Comparing methods with experiment: bulk modulus

### rock-salt EuO
| source | value | notes |
|---|---|---|
| PBEsol | 112 GPa | calculated |
| PBE | 96.5 GPa | calculated |
| HSE06 | 92.6 GPa | calculated |
| PBE0 | 93.9 GPa | calculated |
| LDA | 128 GPa | calculated |
| measured | 118 GPa | high-pressure compression |

### alpha-AgGaO2 (R-3m)
| source | value | notes |
|---|---|---|
| PBE | 136 GPa | calculated |
| r²SCAN+D3 | 165 GPa | calculated |
| PBEsol | 155.8 GPa | calculated |
| r²SCAN | 160 GPa | calculated |
| PBE0 | 157 GPa | calculated |
| measured | 172 GPa | delafossite, powder, high-pressure X-ray diffraction |
| measured | 169 GPa | 3-layer polytype, powder, synchrotron XRD to 9.7 GPa |

### NbIr (P4/mmm)
| source | value | notes |
|---|---|---|
| PBE | 260 GPa | calculated |
| LDA | 297 GPa | calculated |
| HSE06 | 289 GPa | calculated |
| r²SCAN | 276 GPa | calculated |
| PBEsol | 283 GPa | calculated |
| measured | 301 GPa | CuAu type |

### MgCu2 (Fd-3m)
| source | value | notes |
|---|---|---|
| RPA, on the r²SCAN structure | 95.4 GPa | calculated |
| r²SCAN+rVV10 | 107 GPa | calculated |
| PET-OMat, Reuss's bound at 300 K, on a structure that the potential relaxed and DFT didn't | 83.9 GPa | calculated |
| r²SCAN | 104 GPa | calculated |
| PBEsol | 104.9 GPa | calculated |
| measured | 87.99 GPa | 298 K, adiabatic |
| measured | 89.4 GPa | Voigt average from measured stiffnesses |
| measured | 88 GPa | - |

### ZrB12 (Fm-3m)
| source | value | notes |
|---|---|---|
| r²SCAN | 239 GPa | calculated |
| HSE06 | 246 GPa | calculated |
| PBE0 | 247 GPa | calculated |
| PBE | 234 GPa | calculated |
| vdW-DF-cx | 233 GPa | calculated |
| measured | 234 GPa | from elastic constants measured at low temperature |

### ahrensite (Fe2SiO4)
| source | value | notes |
|---|---|---|
| r²SCAN+U | 200 GPa | calculated |
| measured | 203 GPa | ahrensite, adiabatic, ultrasonic interferometry |
| measured | 200 GPa | ringwoodite, isothermal, converted from adiabatic, ultrasonic |
| measured | 197 GPa | powder X-ray diffraction under hydrostatic pressure |
| measured | 205 GPa | γ (spinel), adiabatic, ultrasonic |

### pyrochlore Cd2Os2O7
| source | value | notes |
|---|---|---|
| r²SCAN | 188 GPa | calculated |
| measured | 190.4 GPa | pyrochlore, single crystal, 4 K, high-pressure single-crystal X-ray diffraction |

### RuB2 (Pmmn)
| source | value | notes |
|---|---|---|
| r²SCAN | 297 GPa | calculated |
| MACE-MPA-0 (machine-learned potential) | 302.5 GPa | calculated |
| PBEsol | 304.2 GPa | calculated |
| PBE | 287 GPa | calculated |
| HSE06 | 313.4 GPa | calculated |
| measured | 281 GPa | X-ray diffraction under pressure |

### wadsleyite (Mg2SiO4) (Imma)
| source | value | notes |
|---|---|---|
| r²SCAN | 172 GPa | calculated |
| r²SCAN+rVV10 | 176 GPa | calculated |
| measured | 166 GPa | β, wadsleyite |
| measured | 174 GPa | beta |

### tetragonal CsN3 (I4/mcm)
| source | value | notes |
|---|---|---|
| r²SCAN | 18 GPa | calculated |
| r²SCAN+rVV10 | 21 GPa | calculated |
| HSE06 | 15 GPa | calculated |
| measured | 18 GPa | powder, 295 K, synchrotron XRD in a diamond anvil cell |

### orthorhombic perovskite LaGaO3
| source | value | notes |
|---|---|---|
| vdW-DF3-opt2 | 161 GPa | calculated |
| LDA | 187 GPa | calculated |
| PBEsol | 172 GPa | calculated |
| PBE | 155 GPa | calculated |
| HSE06 | 178 GPa | calculated |
| measured | 165 GPa | second-order Birch-Murnaghan fit to published V-P data |
| measured | 172 GPa | isothermal equation of state from diffraction to 2.2 GPa |

### spinel ZnGa2O4 (Fd-3m)
| source | value | notes |
|---|---|---|
| PBE0 | 197 GPa | calculated |
| LDA | 205 GPa | calculated |
| PBE | 169 GPa | calculated |
| PBEsol | 187 GPa | calculated |
| HSE06 | 196 GPa | calculated |
| measured | 233 GPa | spinel |